Computed values

Task: estimate the r²SCAN result for scheelite-type yttrium orthovanadate.
Answer: volume 11.8 Å³ per atom
In experiments on YVO4 (I41/amd), the volume is 13.28 Å³/atom (diffraction).